Computed values

Calculations on Cd3SSeTe(100) surface (Imm2, No. 44) (t_film = 8.9 Å) with HSE06@PBE yield a theoretical direct gap E_g,dir of 1.822 eV.
With HSE06, we obtain for ordered Hf0.5Ti0.5O2(010) surface (Pc, No. 7) (t_film = 4.7 Å) a theoretical direct gap E_g,dir of 5.515 eV.
Measurements on bulk SiC (3C, F-43m) find a smallest direct gap of 6.0 eV (298 K). Calculations on the (110) surface of 3C-SiC (F-43m) (6.2 Å film, hydrogen-capped) with PBE0@PBE yield a theoretical direct gap E_g,dir of 4.088 eV.
With HSEsol, we obtain for the (010) surface of Pb3S2Se (Immm) (12.0 Å film) a theoretical direct gap E_g,dir of 1.516 eV.
Calculations on a film with its surfaces parallel to the (100) planes of Ge3Mg2O8 (~10 Å thick, indexed on the ordered crystal's axes, outermost Mg replaced by Sn) with LDA yield a theoretical direct gap E_g,dir of 3.406 eV.
With HSE06+D3(BJ), we obtain for Cd4S3Se2Zn(100) surface (Imm2, No. 44) (t_film = 6.2 Å) a theoretical direct gap E_g,dir of 2.749 eV.
With r2SCAN+D3(BJ), we obtain for Ag3P7Sn(010) surface (P21/m, No. 11) (t_film = 11.0 Å) (remark: doubtful) a theoretical direct gap E_g,dir of 0.284 eV.
With HSEsol, we obtain for yttrium orthoaluminate (YAlO3) (R-3c, No. 167) a theoretical direct gap E_g,dir of 6.784 eV.
With r2SCAN, we obtain for bismuth oxyselenide (Bi2O2Se) (I4/mmm, No. 139) a theoretical direct gap E_g,dir of 1.891 eV.
With PBE, we obtain for Cd3Se2Te2Zn(11-20) surface (P3m1, No. 156) (t_film = 4.4 Å) a theoretical direct gap E_g,dir of 2.263 eV.
Experimentally, bulk Ta2O5 (Amm2) has a band gap of 4.0 eV (powder, diffuse reflectance). Calculations on a (010) slab of tantala (Ta2O5) (Pmmn, No. 59) (t_film = 19.7 Å) with PBEsol yield a theoretical direct gap E_g,dir of 1.737 eV.
With PBE+D3(BJ), we obtain for a two-dimensional crystal of BiSbTe3 (R3m, No. 160) (layer count 1) a theoretical direct gap E_g,dir of 1.063 eV.
Measurements on HfO2 (phase not stated) find a smallest direct gap of 5.9 eV. Calculations on rutile hafnia with rVV10 yield a theoretical direct gap E_g,dir of 4.067 eV.
Calculations on ordered Ga0.2Al0.8As(100) surface (Imm2, No. 44) (t_film = 8.0 Å) with PBEsol yield a theoretical direct gap E_g,dir of 1.081 eV.
With HSE06@PBE, we obtain for GeN4Si2(010) surface (P21/m, No. 11) (t_film = 7.4 Å) a theoretical direct gap E_g,dir of 2.338 eV.
With PBE, we obtain for the (0001) surface of beta-Ge3N4 (P63/m) (6.2 Å film) a theoretical direct gap E_g,dir of 1.145 eV.